Calculated properties

At the PBEsol level, trigonal zinc chromium tungsten nitride (Zn2CrWN4) in P3m1 (superlattice with 1/1 periodicity) shows a density of states within about 0.4 eV of the Fermi level of 0.135 states/eV per atom. At the r2SCAN level, hexagonal hafnium zirconium boride (HfZrB4) in P6/mmm (superlattice with 2/2 periodicity) shows a density of states within about 0.4 eV of the Fermi level of 0.091 states/eV per atom, a shear modulus (Hill average) of 245.8 GPa, a Young's modulus (Hill average) of 555.1 GPa, an elastic constant C11 of 600.3 GPa, an elastic constant C12 of 58.33 GPa and an elastic constant C13 of 121.8 GPa. In experiments on HfZrB4 (alloy, P6/mmm), the Young's modulus is 528.2 GPa (98% dense, micro-indentation). According to HSE06, monoclinic Ni2GaSnAl intermetallic in P2/c (superlattice with 2/2 periodicity) has a density of states within about 0.4 eV of the Fermi level of 0.177 states/eV per atom. According to PBEsol, tetragonal Zr2WAu intermetallic in P4/mmm has a density of states within about 0.4 eV of the Fermi level of 0.793 states/eV per atom. At the TPSS level, tetragonal ruthenium nickel aluminum carbide (Ru2Ni4Al2C) in P4/mmm shows a density of states within about 0.4 eV of the Fermi level of 0.761 states/eV per atom. According to N12, monoclinic SrAuSnPb intermetallic in C2/m (superlattice with 2/2 periodicity) has a density of states within about 0.4 eV of the Fermi level of 0.419 states/eV per atom. According to r2SCAN, ZrCuSi in Pnma has a density of states within about 0.4 eV of the Fermi level of 0.413 states/eV per atom. At the PBEsol level, WPd2Cd in R-3m shows a density of states within about 0.4 eV of the Fermi level of 0.743 states/eV per atom. At the LDA (VWN) level, tetragonal Sc2Ni8ZnAu intermetallic in P-4m2 (superlattice with 1/1 periodicity) shows a density of states within about 0.4 eV of the Fermi level of 0.914 states/eV per atom. According to r2SCAN, tetragonal Ti4ZnRh intermetallic in P4/mmm (superlattice with 1/1 periodicity) has a density of states within about 0.4 eV of the Fermi level of 0.639 states/eV per atom. According to r2SCAN, orthorhombic Ge2AsP in Aem2 (superlattice with 4/4 periodicity) has a density of states within about 0.4 eV of the Fermi level of 0.236 states/eV per atom. According to PBEsol, CrC in P63/mmc has a density of states within about 0.4 eV of the Fermi level of 0.529 states/eV per atom. According to r2SCAN+SOC, Ru2NiAl in Fm-3m has a density of states within about 0.4 eV of the Fermi level of 0.976 states/eV per atom. According to HSE06, orthorhombic iron nitride (FeN2) in Pnnm has a density of states within about 0.4 eV of the Fermi level of 0.168 states/eV per atom. At the r2SCAN level, tetragonal YbPd2Pt intermetallic in P4/mmm (remark: doubtful: two programs disagree under PBEsol) shows a density of states within about 0.4 eV of the Fermi level of 0.749 states/eV per atom. According to PBEsol, rhombohedral Hf4Zr3Ti3Rh2 intermetallic in R-3m (superlattice with 2/2 periodicity) has a density of states within about 0.4 eV of the Fermi level of 1.145 states/eV per atom. At the LAK level, Hf4MnFeIr2 in P4/mmm (1 + 1 superlattice) shows a density of states within about 0.4 eV of the Fermi level of 0.300 states/eV per atom, a spin polarisation near the Fermi level of 36.01 % and a largest spin moment on one atom of 1.903 μB. According to LDA, rhombohedral palladium zinc oxide (PdZnO2) in R-3m has a density of states within about 0.4 eV of the Fermi level of 0.629 states/eV per atom. At the LDA level, monoclinic Fe3Co3Ni2 intermetallic in P2/m (superlattice with 1/1 periodicity) shows a density of states within about 0.4 eV of the Fermi level of 1.425 states/eV per atom, a spin polarisation near the Fermi level of -12.47 % and a largest spin moment on one atom of 2.262 μB. According to PBEsol, NiAs-type TiS has a density of states within about 0.4 eV of the Fermi level of 0.563 states/eV per atom. At the r2SCAN level, rhombohedral Mg4PdPtCu6 intermetallic in R-3m (superlattice with 2/2 periodicity) shows a density of states within about 0.4 eV of the Fermi level of 0.309 states/eV per atom. According to r2SCAN, orthorhombic Sc3BiSeS in Pmmn (superlattice with 2/2 periodicity) has a density of states within about 0.4 eV of the Fermi level of 0.524 states/eV per atom. According to SOGGA, rhombohedral niobium molybdenum carbide (Nb2Mo2C3) in R-3m (superlattice with 2/2 periodicity) has a density of states within about 0.4 eV of the Fermi level of 0.464 states/eV per atom. At the LAK level, orthorhombic Ti4InPb intermetallic in Amm2 (superlattice with 1/1 periodicity) shows a density of states within about 0.4 eV of the Fermi level of 0.959 states/eV per atom.